{"compound": "orthorhombic Sb2Se3", "system": "-2% equibiaxial strain in (010)", "measured": "unstrained Sb2Se3 (orthorhombic Pbnm, Pnma): highest zone-centre phonon = 213.3 cm⁻¹ (single crystal, Raman spectroscopy)", "method": "HSE06+D3", "remark": "without LO-TO splitting", "highest zone-center phonon [cm⁻¹]": 239}
{"compound": "Ge13C", "space_group": "I-4m2", "system": "+2% biaxial strain in the (001) plane", "method": "DFT (PBEsol)", "remark": "without LO-TO splitting", "highest zone-center phonon [cm⁻¹]": 418}
{"compound": "GePbSi2C3Sn", "space_group": "Cm", "method": "PET-MAD-S 1.6 (machine-learned potential)", "remark": "without LO-TO splitting", "highest zone-center phonon [cm⁻¹]": 736}
{"compound": "La3FeBi", "space_group": "R3m", "system": "+1% biaxial strain in the (0001) plane", "method": "DFT (PBEsol)", "remark": "without LO-TO splitting", "highest zone-center phonon [cm⁻¹]": 123}